Compound & Symmetry & Case & measured & Functional & Volume per atom [A^3/atom] \\
\hline
AgIn$_{2}$ & P6$_{3}$/mmc & - & AgIn2 (I4/mcm): volume = 22.17 Å³/atom (diffraction) & GGA-PBEsol & 21.8 \\
CrMoB$_{3}$ & C2/m & 2 + 2 superlattice & - & GGA-PBEsol & 8.5 \\